| formula | symmetry | case | method | remark | result | experiment |
|---|---|---|---|---|---|---|
| tin(II) selenide (SnSe) | Fmm2 | at 4 GPa | vdW-DF3-opt2 | - | density of states within about 0.2 eV of the Fermi level 0.233 states/eV per atom; mean Fermi velocity 5.504 10⁵ m/s | - |
| SnV3CGe3 | P3m1 | on the lattice of SnSi3CGe3 | SCAN | - | density of states within about 0.2 eV of the Fermi level 0.666 states/eV per atom; spin polarisation near the Fermi level 98.47 %; largest spin moment on one atom 1.493 μB | - |
| YCu2Al3 | P6/mmm | - | rMGGAC | - | density of states within about 0.2 eV of the Fermi level 0.219 states/eV per atom | - |
| ordered In2P0.5As0.5Bi | P-42m | on the lattice of In4PAsSb2 | PBEsol | - | density of states within about 0.2 eV of the Fermi level 0.041 states/eV per atom | - |
| HfAuCu4 | F-43m | -1% biaxial strain in the (001) plane | mBEEF | - | density of states within about 0.2 eV of the Fermi level 0.488 states/eV per atom | - |
| Nb4ZnSnC2 | P-6m2 | - | PBEsol | - | density of states within about 0.2 eV of the Fermi level 0.498 states/eV per atom; shear modulus (Hill average) 97.03 GPa; Young's modulus (Hill average) 245.3 GPa; elastic constant C11 308.9 GPa; elastic constant C12 104.1 GPa; elastic constant C13 118.9 GPa | - |
| RhCu2 | Fd-3m | - | MS2 | - | density of states within about 0.2 eV of the Fermi level 0.888 states/eV per atom; spin polarisation near the Fermi level -55.76 %; largest spin moment on one atom 0.562 μB | - |
| WV2 | Fd-3m | - | mBEEF | - | density of states within about 0.2 eV of the Fermi level 0.518 states/eV per atom | - |
| Zr3IrRh2Zn3 | P-62m | - | HSE06 | - | density of states within about 0.2 eV of the Fermi level 0.607 states/eV per atom | - |
| C40 vanadium disilicide | - | -2.4% uniaxial strain along [11-20] | r2SCAN | - | density of states within about 0.2 eV of the Fermi level 0.557 states/eV per atom; energy relative to the unstrained cell 9.239 meV/atom; uniaxial stress, positive in tension -10.03 GPa | - |
| Co2MnNiB2 | Fmm2 | +0.75% shear strain between [001] and [100] | r2SCAN | - | density of states within about 0.2 eV of the Fermi level 0.293 states/eV per atom; spin polarisation near the Fermi level -26.14 %; largest spin moment on one atom 3.179 μB; energy relative to the unstrained cell 0.218 meV/atom; shear stress 1.028 GPa | - |
| CrPd4 | I4/m | - | AM05 | not the ground state | density of states within about 0.2 eV of the Fermi level 1.384 states/eV per atom; spin polarisation near the Fermi level 63.04 %; largest spin moment on one atom 2.957 μB | - |
| NiCuIn4 | P4/mmm | on the lattice of NiAuIn4 | LDA | - | density of states within about 0.2 eV of the Fermi level 0.372 states/eV per atom | - |
| Ag4Si | I-42m | - | r2SCAN+D3(BJ) | - | density of states within about 0.2 eV of the Fermi level 0.111 states/eV per atom | - |
| TiCo2ZnGe2 | P-3m1 | on the lattice of ScCo2ZnGe2 | HSE06 | - | density of states within about 0.2 eV of the Fermi level 0.396 states/eV per atom | - |
| lutetium nickel borocarbide (LuNi2B2C) | I4/mmm | +1.5% uniaxial strain along [001] | PBEsol | - | density of states within about 0.2 eV of the Fermi level 0.508 states/eV per atom; Drude plasma energy (mean over directions) 4.675 eV; Drude plasma energy (in the basal plane) 4.681 eV; Drude plasma energy (along c) 4.662 eV; resistivity times mean free path, ρλ (mean over directions) 9.670 10⁻¹⁶ Ω m²; resistivity times mean free path, ρλ (in the basal plane) 9.811 10⁻¹⁶ Ω m² | unstrained LuNi2B2C (I4/mmm): plasma energy = 4 eV (single crystal), plasma energy = 3.3 eV (in the basal plane, infrared reflectance) |